Within r2SCAN+rVV10, the cesium thallium neptunium chloride Cs3Tl2NpCl9 (#164) is found to have an energy above the hull (EAH) of 82 meV atom⁻¹, a crystal binding energy relative to isolated atoms of 3.58 eV atom⁻¹, a mass density of 3.98 g/cm3 and a formation energy per atom including spin-orbit coupling of -1.970 eV atom⁻¹. Within r2SCAN+rVV10, Cs2SeSnTe2 (#12) is found to have an electric field gradient Vzz at Sn of -12.2 ×10²¹ V/m², a Sn quadrupolar asymmetry parameter ηQ of 0.74, an electric field gradient Vzz at Se of -30.9 ×10²¹ V/m² and a Se quadrupolar asymmetry parameter ηQ of 0.30. 1T-CrSe2 was studied in hybrid DFT (HSE06), where its computed band-gap energy equals 0.00 eV. In experiments on CrSe2 (1H (trigonal prismatic) monolayer, P63/mmc), the band gap is 0.75 eV (monolayer, film, nanostructure, scanning tunneling spectroscopy). Within DFT (r2SCAN), intermetallic BaSrPd2In4 (#38) is found to have a width of the hyperbolic region of 0.00 eV and an avg. Im ε_inter for λ from 800 to 2500 nm of 31.